Calculated properties

1. monoclinic Ta5Pt (space group C2/m, monoclinic): r2SCAN lattice constant a 10.24 Å, lattice parameter b 3.375 Å, lattice parameter c 6.399 Å, mass per unit volume 17.43 g/cm^3, average nearest-neighbor distance 2.821 Å, angle between the a and c axes of the conventional cell 108.8 degrees
2. Ca4AuAg2In (space group R-3m), Cd substituting for Au, 1 in 4: r2SCAN lattice constant a 5.256 Å, lattice parameter c 25.73 Å, average of the 8 shortest interatomic distances from the doping site 3.250 Å, relative change in mean atomic volume 1.248 %
3. orthorhombic Pd2Cu3Ga8 (space group Cmmm, orthorhombic): r2SCAN lattice constant a 8.140 Å, lattice parameter b 12.76 Å, lattice parameter c 3.941 Å, mass per unit volume 7.797 g/cm^3, average nearest-neighbor distance 2.527 Å, shortest interatomic distance d_min 2.482 Å
4. monoclinic Sn4GeS5Se5 (space group Cm, monoclinic): HSE06+D3 lattice constant a 31.89 Å, lattice parameter b 3.684 Å, lattice parameter c 6.199 Å, mass per unit volume 5.027 g/cm^3, average nearest-neighbor distance 2.560 Å, angle between the a and c axes of the conventional cell 90.40 degrees
5. Nb3Se12I (space group P4/mnc): PBEsol lattice constant a 9.402 Å, lattice parameter c 19.03 Å, mass per unit volume 5.343 g/cm^3, average nearest-neighbor distance 2.480 Å, mean separation ⟨d⟩ between niobium and its 8 closest neighbors 2.650 Å; vs expt.: a = 9.489, c = 19.13 Å (tetragonal)
6. tetragonal Cs2SbOF5 (space group I4mm, tetragonal), K_Cs center, 1 out of 8: HSE06 lattice constant a 6.354 Å, lattice parameter c 10.06 Å, average of the 12 shortest interatomic distances from the doping site 3.272 Å, relative change in mean atomic volume -1.405 %
7. monoclinic Al3B5N5P3 (space group Cm, monoclinic): r2SCAN+D3(BJ) lattice constant a 22.80 Å, lattice parameter b 3.018 Å, lattice parameter c 5.064 Å
8. tetragonal Hf2TiCrN4 (space group I-4m2, tetragonal), W_Cr center, 1 out of 4: r2SCAN lattice constant a 4.421 Å, lattice parameter c 8.727 Å, average of the 6 shortest interatomic distances from the doping site 2.240 Å, relative change in mean atomic volume 0.286 %
9. rhombohedral BaBiO3 (space group R-3, rhombohedral): HSE06 lattice constant a 6.175 Å, lattice parameter c 14.93 Å, mass per unit volume 7.969 g/cm^3, average nearest-neighbor distance 2.249 Å, shortest interatomic distance d_min 2.108 Å; vs expt.: a = 6.179, c = 15.039 Å (diffraction); BaBiO3 (orthorhombic): density 7.88 g/cm³
10. Y2Pt3Cu (space group P63/mmc), La substituting for Y, 1 in 12: r2SCAN lattice constant a 5.505 Å, lattice parameter c 8.318 Å, average of the 16 shortest interatomic distances from the doping site 3.211 Å, relative change in mean atomic volume 0.691 %
11. ZnSiN2 (space group I-42d), Al substituting for Zn, 1 in 8: r2SCAN lattice constant a 4.437 Å, lattice parameter c 8.301 Å, average of the 4 shortest interatomic distances from the doping site 1.944 Å, relative change in mean atomic volume -0.132 %
12. Cd4SSe2Te (space group Amm2): r2SCAN lattice constant a 4.366 Å, lattice parameter b 8.745 Å, lattice parameter c 12.35 Å
13. monoclinic Zr2NiS4 (space group Cm, monoclinic): HSE06 lattice constant a 13.24 Å, lattice parameter b 3.679 Å, lattice parameter c 6.294 Å, mass per unit volume 4.546 g/cm^3, average nearest-neighbor distance 2.358 Å, angle between the a and c axes of the conventional cell 118.3 degrees
14. monoclinic Cd3S2Te (space group Cm, monoclinic): r2SCAN lattice constant a 7.449 Å, lattice parameter b 12.97 Å, lattice parameter c 4.320 Å
15. Au3Cu2, (001) film, about 13 Å thick ({111} on the underlying tetragonal axes): PBEsol lattice constant a 3.990 Å, lattice parameter b 8.363 Å, average nearest-neighbor distance 2.610 Å, distance between the outermost atomic planes 11.98 Å
16. Mo2ReS5Te (space group Cm): r2SCAN+D3(BJ) lattice constant a 17.02 Å, lattice parameter b 3.206 Å, lattice parameter c 6.590 Å
17. trigonal NaAgMnTe2 (space group P3m1, trigonal), S_Te center (next to 1 Ag and 3 Mn), 1 out of 12: r2SCAN (remark: not the ground state) lattice constant a 4.527 Å, lattice parameter c 7.662 Å, average of the 4 shortest interatomic distances from the doping site 2.599 Å, relative change in mean atomic volume -2.119 %
18. Ga6AlAs7 (space group C2): r2SCAN lattice constant a 12.68 Å, lattice parameter b 5.669 Å, lattice parameter c 8.963 Å
19. cubic Cu3AsSe4 (space group P-43m, cubic): r2SCAN lattice constant a 5.556 Å
20. triclinic TaNb3O10 (space group P1, triclinic): HSE06 lattice constant a 3.820 Å, lattice parameter b 6.709 Å, lattice parameter c 7.898 Å
21. rhombohedral PbTa2V2O11 (space group R-3m, rhombohedral): HSE06 lattice constant a 5.551 Å, lattice parameter c 27.17 Å, mass per unit volume 5.818 g/cm^3, average nearest-neighbor distance 1.814 Å, mean separation ⟨d⟩ between tantalum and its 6 closest neighbors 1.975 Å
22. tetragonal TaMo (space group I4/mmm, tetragonal), Zr_Ta center (8-fold site), 1 out of 16: r2SCAN lattice constant a 4.545 Å, lattice parameter c 13.01 Å, average of the 8 shortest interatomic distances from the doping site 2.856 Å, relative change in mean atomic volume 0.682 %
23. monoclinic Nb5TiC6 (space group C2/m, monoclinic): r2SCAN lattice constant a 5.463 Å, lattice parameter b 9.456 Å, lattice parameter c 5.458 Å, mass per unit volume 7.302 g/cm^3, average nearest-neighbor distance 2.212 Å, angle between the a and c axes of the conventional cell 109.5 degrees
24. Sr2ZnO2I2 (space group I4/mmm): HSE06+D3 lattice constant a 4.122 Å, lattice parameter c 19.76 Å, mass per unit volume 5.208 g/cm^3, average nearest-neighbor distance 2.565 Å, average interlayer spacing 9.880 Å
25. Au3In3BiSb2 (space group P3m1): r2SCAN lattice constant a 4.653 Å, lattice parameter c 12.28 Å
26. tetragonal YNbSi (space group I4/mmm, tetragonal): r2SCAN lattice constant a 3.991 Å, lattice parameter c 15.62 Å, mass per unit volume 5.604 g/cm^3, average nearest-neighbor distance 2.822 Å, shortest interatomic distance d_min 2.765 Å
27. trigonal Zn2Al3 (space group P-3m1, trigonal): r2SCAN lattice constant a 2.800 Å, lattice parameter c 11.38 Å
28. monoclinic In3SbS6 (space group P2_1/m, monoclinic), Si_Sb center, 1 out of 4: r2SCAN lattice constant a 10.76 Å, lattice parameter b 3.875 Å, lattice parameter c 12.69 Å, relative change in mean atomic volume 0.437 %
29. orthorhombic BaPbO3, Se_O center (5-fold site), 1 out of 18: r2SCAN lattice constant a 6.055 Å, lattice parameter b 8.896 Å, lattice parameter c 6.175 Å, average of the 2 shortest interatomic distances from the doping site 2.553 Å, relative change in mean atomic volume 5.358 %
30. monoclinic InAl3N2P2 (space group Pm, monoclinic), Si_In center, 1 out of 4: r2SCAN lattice constant a 5.822 Å, lattice parameter b 3.487 Å, lattice parameter c 6.124 Å, average of the 4 shortest interatomic distances from the doping site 2.004 Å, relative change in mean atomic volume -2.398 %
31. tetragonal Ca2RhAgN (space group P4/mmm, tetragonal): r2SCAN lattice constant a 5.024 Å, lattice parameter c 3.791 Å, mass per unit volume 5.292 g/cm^3, average nearest-neighbor distance 2.392 Å, mean separation ⟨d⟩ between calcium and its 2 closest neighbors 2.512 Å
32. Sn2SeTe (space group Pmm2): r2SCAN lattice constant a 4.354 Å, lattice parameter b 6.208 Å, lattice parameter c 4.526 Å, mass per unit volume 6.027 g/cm^3, average nearest-neighbor distance 2.944 Å, mean separation ⟨d⟩ between tin and its 6 closest neighbors 3.138 Å